{"formula": "Cs2AgBiBr6", "sg": "Fm-3m", "xc": "DFT-PBEsol", "atomic volume [Å³/atom]": 35}
{"formula": "NbV2Sb", "sg": "Ama2", "xc": "r2SCAN+D3(BJ)", "D(E) averaged from about 0.2 eV below to about 0.2 eV above EF [states/eV per atom]": 0.528}
{"formula": "La3CuGeS7", "sg": "P6_3", "expt.": "band gap = 2.57 eV", "xc": "hybrid DFT (HSE06)", "calculated Eg^dir [eV]": 2.927}
{"formula": "LaCe2Sn3Bi6", "sg": "C2/m", "case": "+3% strain applied along the [010] axis", "xc": "hybrid DFT (HSE06)", "D(E) averaged from about 0.4 eV below to about 0.4 eV above EF [states/eV per atom]": 0.721}
{"formula": "PbCd4S3Te2", "sg": "I4/mmm", "xc": "DFT (r2SCAN)", "E_form [eV atom⁻¹]": -0.5}
{"formula": "BiOF", "sg": "R-3m", "case": "shear strain of +3% between the [1-100] and [0001] directions", "expt.": "unstrained BiOF (P4/nmm): band gap = 3.64 eV (optical gap)", "xc": "r2SCANh", "calculated Eg^dir [eV]": 4.419}
{"formula": "LuPdSn2", "sg": "P4/nmm", "xc": "optPBE-vdW", "remark": "doubtful: it includes the strain energy of another functional's geometry", "E_form [eV atom⁻¹]": -0.6}
{"formula": "C4H9NO4Se", "sg": "Pc", "case": "under an applied pressure of 2 GPa", "xc": "rVV10", "reciprocal of the direction-averaged inverse hole effective mass [m_e]": 1.709}
{"formula": "Ti3V2N4", "sg": "C2/m", "xc": "DFT (r2SCAN)", "min. V–1NN distance [angstrom]": 1.967, "first-shell V bond distance (max.) [angstrom]": 2.093}
{"formula": "Ta2SnS4Te2", "sg": "P3m1", "xc": "rev-vdW-DF2", "E_form [eV atom⁻¹]": -0.8}
{"formula": "ε-Ti2N", "case": "-2.4% isotropic strain within the (100) plane", "xc": "SG4", "ΔE vs. the undeformed cell [meV atom⁻¹]": 14.90, "average in-plane stress (tensile positive) [GPa]": -8.215}
{"formula": "Li2PbSi", "sg": "F-43m", "xc": "DFT-PBEsol", "remark": "without LO-TO splitting", "highest-frequency Γ mode without LO–TO splitting [cm^-1]": 269}